First-principles data

DFT (PBEsol) predicts that V<sub>5</sub>Zn in Cmmm has an electrical resistivity at 300 K of 46.1 μΩ cm. DFT (r2SCAN) gives K<sub>4</sub>HClBr<sub>2</sub> in P2/m a ΔH<sub>f</sub> of -1.65 eV per atom. DFT (r2SCAN) gives SeO2 in Fdd2 (remark: doubtful: two programs disagree under PBEsol) an average nearest-neighbor distance of 1.688 angstrom. r2SCAN+rVV10 predicts that AlSi<sub>2</sub>HS in P3m1 (remark: doubtful) has a hole conductivity effective mass (directional harmonic mean) of 0.291 m₀. hybrid DFT (HSE06) predicts that A15 Ti<sub>3</sub>Ir in Pm-3n ((001)-plane biaxial strain: +3.6%) has a volume per atom of 15.6 Å^3/atom. Experiment gives unstrained Ti3Ir (Pm-3n) a volume of 15.64 Å³/atom (diffraction). hybrid DFT (HSE06) predicts that Mg<sub>2</sub>C<sub>3</sub> in Pnnm has a calculated lowest direct band-gap energy E<sub>dir</sub> of 3.519 eV. PBEsol+D3(BJ) predicts that Ga<sub>5</sub>AlP<sub>4</sub>Bi<sub>2</sub> in Pmm2 has a mean density of states in a window of roughly ±0.4 eV centred on E<sub>F</sub> of 0.065 states/eV per atom. hybrid DFT (HSE06) gives RuSn2 in I4/mcm a mean density of states in a window of roughly ±0.2 eV centred on E<sub>F</sub> of 0.460 states/eV per atom. DFT (PBEsol) predicts that Mg<sub>3</sub>Cd<sub>2</sub>HgTe<sub>6</sub> in P3m1 has a volume per atom of 33.8 Å^3/atom. DFT (r2SCAN) gives rhombohedral KNbO3 in R3m (+0.5% uniaxial strain along [1-100]) (remark: doubtful: the cells may differ in a second way, such as a distortion that only some of them made, so their differences needn't come from the stated change) a volume per atom of 13.0 Å^3/atom. Experimentally, unstrained KNbO3 (P4mm) has a volume of 12.98 Å³/atom (diffraction). r2SCAN+SOC predicts that AlInSe<sub>2</sub> in P4/mmm has a mean density of states in a window of roughly ±0.4 eV centred on E<sub>F</sub> of 0.426 states/eV per atom and an enthalpy of mixing ΔH<sub>mix</sub> from the Fm-3m end members InSe and AlSe of 51.48 meV atom⁻¹. hybrid DFT (HSE06) predicts that CoZn<sub>5</sub> in R32 has a lowest Γ-point phonon frequency excluding acoustic modes (imaginary reported as negative) of 99.59 cm^-1. hybrid DFT (HSE06) gives NaLiZrSe3 in C2/m (+1.6% biaxial strain in the (001) plane) a volume per atom of 22.9 Å^3/atom. hybrid DFT (HSE06) gives Sr<sub>2</sub>Ge in Fm-3m a calculated energy band gap of 0.77 eV. SevenNet-l3i5 (machine-learned potential) gives KInP<sub>2</sub>S<sub>6</sub> in Imm2 a ΔH<sub>f</sub> of -0.48 eV per atom. hybrid DFT (HSE06) gives LaYTe<sub>2</sub>F<sub>2</sub> in P2/m a crystal density of 5.431 g cm⁻³, an average nearest-neighbor distance of 2.738 angstrom, a cell parameter a of 7.399 angstrom, a b-axis length of 4.274 angstrom, a lattice parameter c of 10.40 angstrom and a β angle of the conventional unit cell of 104.3 deg. DFT (r2SCAN) predicts that Ca<sub>4</sub>N<sub>2</sub>ClI in R-3m ((11-20)-plane biaxial strain: -1.2%) (remark: without LO-TO splitting) has a highest-frequency Γ mode without LO–TO splitting of 499 cm^-1. DFT (r2SCAN) predicts that Ti<sub>3</sub>Se in R-3c has a lowest Γ-point phonon frequency excluding acoustic modes (imaginary reported as negative) of -71.48 cm^-1. MS-PBEl predicts that InGa2N2As in Imm2 (+0.75% biaxial strain in the (001) plane) has a mean density of states in a window of roughly ±0.2 eV centred on E<sub>F</sub> of 0.132 states/eV per atom, an E<sub>strained</sub> − E<sub>unstrained</sub> of 0.872 meV atom⁻¹ and a ⟨σ<sub>∥</sub>⟩ (tension positive) of 0.896 GPa. hybrid DFT (HSE06) gives Ta2SiC in R-3m a calculated energy band gap of 0.00 eV. HISS predicts that TaNiSi in F-43m ((001)-plane biaxial strain: -2%) has a lowest Γ-point phonon frequency excluding acoustic modes (imaginary reported as negative) of 243.5 cm^-1. DFT (PBEsol) gives fergusonite LaNbO<sub>4</sub> in C2/c a static k value of 23.8. In the lab, it shows a static permittivity of 19.3 (ceramic, microwave frequency). r2SCAN+D3(BJ)-ATM gives Ti<sub>2</sub>TaN<sub>3</sub> in Immm a ΔH<sub>f</sub> of -1.72 eV per atom. PBEsol+DMFT gives TaFe3Ni2 in Fmm2 a largest local d moment surviving at long times in the paramagnet of 2.237 Bohr magnetons and a maximum short-time (τ = 0) d-shell moment of 2.592 Bohr magnetons. hybrid DFT (HSE06) gives NaAg<sub>2</sub>YCl<sub>6</sub> in R-3 a volume per atom of 26.9 Å^3/atom. DFT (r2SCAN) predicts that Li<sub>5</sub>PS in P4/mmm (uniaxial strain ε = -0.8% along [001]) has a cell parameter a of 4.072 angstrom, a lattice parameter c of 5.939 angstrom, a crystal density of 1.648 g cm⁻³, an average nearest-neighbor distance of 2.492 angstrom, a shortest center-to-vertex distance in the P coordination polyhedron of 2.591 angstrom and a distance from phosphorus to the furthest atom in its first coordination sphere of 2.880 angstrom. r2SCAN+D3(BJ) predicts that CsH<sub>2</sub>I in Pmmn has a lowest Γ-point phonon frequency excluding acoustic modes (imaginary reported as negative) of -187.2 cm^-1, a mean high-frequency relative permittivity of 2.708 and an orientationally averaged refractive index in the long-wavelength limit of 1.645. DFT (PBEsol) predicts that TiWPtAl<sub>3</sub> in Amm2 has an electrical resistivity at 300 K of 32.1 μΩ cm. Hartree-Fock gives CdZnTe2 in P3m1 a calculated energy band gap of 7.50 eV. HSE06+BSE gives Ba<sub>2</sub>MgS<sub>3</sub> in P-3m1 a n<sub>BSE</sub>(589 nm) of 2.541. WC predicts that CaLaZn in I4mm has a mean density of states in a window of roughly ±0.2 eV centred on E<sub>F</sub> of 0.889 states/eV per atom, a mean Fermi velocity ⟨v<sub>F</sub>⟩ of 2.704 10⁵ m/s, an orientationally averaged unscreened plasma frequency of 2.948 eV, a Drude plasma frequency for light polarized in the basal plane of 3.553 eV, an unscreened plasma frequency along c of 0.912 eV and a ρ × λ (directional average) of 22.25 10⁻¹⁶ Ω m². DFT (PBEsol) gives Li<sub>2</sub>BaP<sub>2</sub> in I4/mmm a bulk modulus K of 47 GPa.